DFT results

We ran DFT-r2SCAN on Li4AlB8 (space group I4/mmm) and found that its heat of formation is 0.22 eV/atom. When the (112) surface of Na6Bi2O (space group C2/c) is calculated with r²SCAN+rVV10, the WF is 2.73 eV. We ran DFT-r2SCAN on Gd25 Rh53 (space group #164) (remark: the magnetic order is undecided) and found that its maximum local magnetic moment is 7.13 μ_B, its magnetisation μ0M is 1.48 T, its abs((N_↑ − N_↓)/(N_↑ + N_↓)) at EF is 10 % and its energy of the lowest non-ferromagnetic order relative to the ferromagnetic state is 1 meV per magnetic atom. We ran DFT-r2SCAN on Hg1 Ta5 (space group #12) and found that its mass density is 16.49 g/cm³, its energy relative to competing phases is 75 meV per atom, its cohesion energy is 6.64 eV/atom and its DOS at EF is 1.04 per eV per atom. In the lab, La2Zr2O7 (Fd-3m) shows a formation enthalpy of -4102 kJ/mol (powder, 298 K, high-temperature oxide melt drop solution calorimetry). We ran BEEF-vdW on La2Zr2O7 (space group Fd-3m) and found that its heat of formation is -3.54 eV/atom. We ran spin-polarised G0W0@HSE06 on Ag1 F12 Nb2 (space group #2) (start: HSE06) and found that its E(lowest unoccupied d) − E_CBM (G₀W₀/HSE06) is 0.00 eV. We ran DFT-r2SCAN on a (215)-oriented surface of Tc2 V3 (space group #139) and found that its surface energy σ is 3.40 J/m2. When Hg1 Te2 (space group #58) is calculated with r²SCAN+rVV10, the calculated E_gap is 0.00 eV. When Th2SnO5 (space group P4/nmm) is calculated with DFT-r2SCAN, the modulus of rigidity (G) is 56 GPa and the Young's modulus E is 137 GPa. When Hg1 Li2 Pb1 Te4 (space group #121) is calculated with r²SCAN+rVV10, the mass density is 5.87 g/cm³, the energy relative to competing phases is 127 meV per atom and the cohesion energy is 2.62 eV/atom. When Sc2Ta3Hg2GaB10 (space group P3m1) is calculated with DFT-r2SCAN, the volume per atom is 11.5 Å³ per atom. We ran r²SCAN+rVV10 on Al1 Bi1 O3 (space group #148) and found that its magnetization M is 0.00 μB/atom. When Ag1 Cu1 Mg1 Si1 Te4 (space group #7) is calculated with a search for surface states (r²SCAN+rVV10), the calculated combined extension of occupied and unoccupied surface states into the gap is 0.08 eV, the calculated intrusion of filled surface bands into the bulk gap is 0.08 eV and the calculated intrusion of empty surface bands into the bulk gap is 0.00 eV. When K1 Rb1 Si2 (space group #142) is calculated with DFT-r2SCAN, the calculated E_gap is 1.53 eV. We ran DFT-r2SCAN on Al2 Mo1 Si2 Ti1 (space group #123) and found that its heat of formation is -0.23 eV/atom. When Li1 Nb5 O10 Sr2 (space group #36) is calculated with DFT-r2SCAN, the volume per atom is 12.8 Å³ per atom. We ran r²SCAN+rVV10 on Na4 S20 W5 (space group #1) and found that its mass density is 4.21 g/cm³, its energy relative to competing phases is 52 meV per atom and its cohesion energy is 4.44 eV/atom. When a (001)-oriented surface of Ba3 Ge4 Na1 (space group #59) is calculated with DFT-r2SCAN, the WF is 3.03 eV. We ran DFT-HSE06 on Hf2 O6 Rb1 Y1 (space group #162) and found that its calculated direct band gap is 6.33 eV. We ran DFT-HSE06 on pyrochlore Lu2Ge2O7 and found that its calculated direct band gap is 5.39 eV. We ran DFT-HSE06 on Ca1 F6 Sr2 (space group #164) and found that its calculated direct band gap is 9.18 eV. We ran mBJ on As2 Ga4 O9 (space group #55) and found that its calculated mBJ band gap indirectness (E_dir − Eg) is 0.00 eV. When V4Mo2N7 (space group P63mc) is calculated with DFT-r2SCAN, the magnetization M is 0.00 μB/atom. When Hf1 S1 (space group #194) is calculated with DFT-r2SCAN, the mass density is 10.06 g/cm³, the cohesion energy is 6.04 eV/atom and the DOS at EF is 0.239 per eV per atom.